[rev-vdW-DF2] CeBr3 (Cmcm): computed band gap Eg = 0.00 eV [observed: CeBr3 (P63/m): optical gap 3.6 eV (film, lowest absorption peak)]
[GW (G0W0 from r2SCAN)] CsAgCdS2 (I-4m2): computed band gap Eg = 2.22 eV [observed: CsAgCdS2 (alloy, I4/mmm): band gap 2.42 eV (diffuse reflectance)]
[LDA+SOC] CsUO3Br (P21/m): computed band gap Eg = 1.38 eV
[HSE06] Co3Mo2Al (P4/mmm): computed band gap Eg = 0.00 eV
[HSE06] Zn2SeTe (R3m), R3m order with 50% unlike pairs: computed band gap Eg = 1.51 eV [observed: ZnSe0.5Te0.5 (alloy, F-43m): band gap 2.3 eV]
[PBEsol+DMFT] Ni9ZnAs2 (P4/mmm): computed band gap Eg = 0.00 eV
[SCAN0] GaAlAs2 (P3m1): computed band gap Eg = 2.36 eV
[PBEsol+DMFT] Ru6Al (R-3), on the lattice of Cu6Al: computed band gap Eg = 0.00 eV
[r2SCAN] Mn2CoZn (F-43m) (remark: not the ground state): computed band gap Eg = 0.00 eV
[MVS] MoNi5Al4 (P4/mmm), +1.5% biaxial strain in the (001) plane, other dimensions held: computed band gap Eg = 0.00 eV
[HSE06] InBiS2 (P2/c): computed band gap Eg = 0.00 eV
[WC] Co4AuGa5 (P4/mmm): computed band gap Eg = 0.00 eV
[SG4] Sc4CoCu2Ga (R-3m), -1.2% biaxial strain in the (10-10) plane: computed band gap Eg = 0.00 eV
[PBEsol] CdSe2 (Fm-3m): computed band gap Eg = 0.00 eV
[LDA] Sr2SbTaO6 (R-3), at 6 GPa: computed band gap Eg = 1.38 eV
[rSCAN] TaTi3C2Si2 (Pmm2): computed band gap Eg = 0.00 eV